Calculated properties

crystal  symmetry  system  experimental value  functional  result
Heusler MnFe2Si  -  substitutional Zn impurity at the Mn site, 1 out of 8  -  PBEsol  DOS near EF (about ±0.4 eV) 0.743 states/eV per atom; spin polarization around the Fermi energy 73.92 %; net magnetic moment of the simulation cell (spin only) 19 Bohr magnetons; largest local spin magnetic moment μ_spin 2.503 Bohr magnetons
L12 CrPt3  Pm-3m  -  ordered moment 2.88 μB (for Cr, polarized neutron diffraction)  LDA  DOS near EF (about ±0.4 eV) 1.095 states/eV per atom; spin polarization around the Fermi energy 59.55 %; largest local spin magnetic moment μ_spin 2.502 Bohr magnetons